Calculated properties

When Al8P7As [Fmm2] is calculated with DFT-PBEsol, the longitudinal speed of sound in a polycrystal is 7.556 km/s, the transverse speed of sound in a polycrystal is 4.208 km/s and the elastic Debye temperature is 507.6 K.

We ran DFT-PBEsol on Sr₃Ge₂O₇ [I4/mmm, #139] (-1.5% uniaxial strain along [110]) and found that its computed smallest direct gap is 2.236 eV.

We ran rev-vdW-DF2 on Sn₂CdO₃ [Pmn2₁, #31] and found that its volume is 19.7 Å³ per atom.

We ran DFT (r2SCAN) on CaAgAsS₄ [I-4, #82] (I-4 order with 100% unlike pairs) and found that its volume is 27.6 Å³ per atom.

We ran DFT (r2SCAN) on CrWN₂ [Cm, #8] (remark: doubtful: it includes the strain energy of another functional's geometry) and found that its formation energy is -0.54 eV per atom.

When niobium gallium carbide [R-3m, #166] is calculated with hybrid DFT (HSE06), the formation energy is -0.59 eV per atom.

In experiments on NiSi2 (Fm-3m), a = 5.395 Å (fluorite) and the density is 4.83 g/cm³ (cubic, 298 K). We ran DFT-PBEsol on fluorite-type nickel disilicide and found that its lattice constant a is 5.400 Å, its density is 4.846 g/cm³ and its mean distance to the nearest neighbour is 2.338 Å.

We ran DFT-PBEsol on TaCoGa₂ [Cmcm, #63] and found that its elastic Debye temperature is 341.3 K.

When W₃S₂Se₂Te₂ [P3m1, #156] (P3m1 order with 0% unlike pairs) is calculated with r2SCAN+D3(BJ), the volume is 21.7 Å³ per atom.

We ran r2SCAN+D3(BJ) on Zr₃S₂SeTe₃ [R3, #146] and found that its density of states within about 0.2 eV of the Fermi level is 0.102 states/eV per atom.

In the lab, LuPd3 (Pm-3m) shows a band gap of 0 eV (a metal, no gap). We ran DFT-PBEsol on AuCu3-type LuPd₃ and found that its computed band gap is 0.00 eV.

When TiMnCoGa [F-43m, #216] (-0.8% biaxial strain in the (001) plane) is calculated with mTASK, the density of states within about 0.2 eV of the Fermi level is 0.403 states/eV per atom, the mean Fermi velocity is 3.384 10⁵ m/s, the spin polarisation near the Fermi level is -4.00 % and the largest spin moment on one atom is 3.892 μB.

When Ca₂CuRh₃ [R-3m, #166] is calculated with DFT-PBEsol, the formation energy is -0.34 eV per atom.

When Sc₄PSe₃ [I4/mmm, #139] (on the lattice of Sc4AsSe3) is calculated with DFT (r2SCAN), the bulk modulus is 81 GPa.

When ordered Mg₀.₅Cd₀.₅Se [I-42d, #122] is calculated with DFT (r2SCAN), the formation energy is -1.11 eV per atom.

We ran DFT (LDA) on CsNaPdSi₂ [P-6m2, #187] and found that its lowest optical phonon at the zone centre (negative if imaginary) is 39.42 cm⁻¹.

We ran DFT-PBEsol on IrRhNi4Al6 [I4mm] and found that its lowest optical phonon at the zone centre (negative if imaginary) is 114.8 cm⁻¹.

We ran DFT (r2SCAN) on ordered Hf₀.₅Zr₀.₅Si [P4/mmm, #123] (+2% uniaxial strain along [100]) and found that its lowest optical phonon at the zone centre (negative if imaginary) is 97.28 cm⁻¹.

When BaCa₂NP [P4/mmm, #123] (at 6 GPa) is calculated with HSE12s, the computed smallest direct gap is 0.413 eV.

We ran DFT (r2SCAN) on D03-ordered triiron aluminide (-2% biaxial strain in the (111) plane) (remark: doubtful) and found that its orbital moment of the most magnetic element is 0.051 μB, its energy relative to the unstrained cell is 9.295 meV/atom and its mean in-plane stress, positive in tension is -6.738 GPa.

Measurements on SnO2 (P42/mnm) find a volume of 11.91 Å³/atom (diffraction). When rutile SnO2 [P42/mnm] is calculated with HISS, the volume is 11.8 Å³ per atom.

We ran PET-OMAD-S (machine-learned potential) on Ta₂Nb₂MoP₅ [P-6m2, #187] (P-6m2 order with 20% unlike pairs) and found that its volume is 15.2 Å³ per atom.

We ran hybrid DFT (HSE06) on NaLiGeTeO₆ [R3, #146] (-1% biaxial strain in the (0001) plane) and found that its lattice constant a is 5.007 Å, its lattice constant c is 16.08 Å, its density is 4.653 g/cm³, its mean distance to the nearest neighbour is 1.929 Å, its shortest distance from Li to its first shell of neighbours is 1.921 Å and its longest distance from Li to its first shell of neighbours is 1.921 Å.

We ran DFT (r2SCAN) on Mn₃Pt₄Ni₄ [Immm, #71] (-1.5% biaxial strain in the (001) plane) (remark: not the ground state) and found that its density of states within about 0.4 eV of the Fermi level is 0.820 states/eV per atom, its spin polarisation near the Fermi level is -16.22 % and its largest spin moment on one atom is 3.756 μB.